DFT results

[r²SCAN] Tl2O3 [R-3c]: average volume per atom = 14.4 Å3/atom; vs expt.: Tl2O3 (Ia-3): volume 14.65 Å³/atom (diffraction)
[r²SCAN+rVV10] Ga3CuAs2Se2 [#115]: average volume per atom = 22.1 Å3/atom
[GGA-PBEsol] Al2InPd5 [#139]: average volume per atom = 14.8 Å3/atom
[r²SCAN] Nb3ZrO6 [#148]: average volume per atom = 14.1 Å3/atom
[r²SCAN] NbTi7N8 [#225]: average volume per atom = 9.7 Å3/atom
[GGA-PBEsol] CoZrSc2 [#62]: average volume per atom = 19.4 Å3/atom
[r²SCAN] CsYSe2O6 [#205]: average volume per atom = 17.4 Å3/atom; vs expt.: volume 17.10 Å³/atom (298 K, diffraction)
[r²SCAN] Tm3AsS2 [#71]: average volume per atom = 21.0 Å3/atom
[r²SCAN+U] ilmenite-type cobalt(II) titanate: average volume per atom = 10.3 Å3/atom; vs expt.: volume 10.27 Å³/atom (diffraction)
[HSE] Y4SrGeTe5 [#12]: average volume per atom = 32.9 Å3/atom
[r²SCAN+rVV10] RbClO4 [Pnma]: average volume per atom = 16.0 Å3/atom; vs expt.: volume 16.82 Å³/atom (diffraction)
[r²SCAN+U] CoMgF6 [#148]: average volume per atom = 11.2 Å3/atom
[r²SCAN] CuMg2AlTe4 [I-42m]: average volume per atom = 30.5 Å3/atom
[rev-vdW-DF2] TaSe5 [Cmcm]: average volume per atom = 24.7 Å3/atom
[r²SCAN] stannite copper cadmium germanium sulfide: average volume per atom = 19.8 Å3/atom; vs expt.: Cu2CdGeS4 (Pmn21): volume 19.85 Å³/atom (diffraction)
[r²SCAN] Au3Pd2Sr3 [#189]: average volume per atom = 24.5 Å3/atom
[r²SCAN] Sr4In2N [I41/amd]: average volume per atom = 30.0 Å3/atom
[r²SCAN+U] spinel manganese orthotitanate [#227]: average volume per atom = 11.6 Å3/atom; vs expt.: volume 11.67 Å³/atom (diffraction)
[r²SCAN] SrSn3Se4 [Pm]: average volume per atom = 28.7 Å3/atom
[HSE] Mg2ZnTe3 [Cmc21]: average volume per atom = 32.1 Å3/atom
[HSE06+D3] β-gallium(II) sulfide [#194]: average volume per atom = 20.9 Å3/atom; vs expt.: volume 21.57 Å³/atom (diffraction)
[r²SCAN+rVV10] TlScMo2O8 [P-3m1]: average volume per atom = 17.6 Å3/atom
[r²SCAN] AuCuY2 [#11]: average volume per atom = 22.7 Å3/atom
[r²SCAN] AlPdPr [#189]: average volume per atom = 21.5 Å3/atom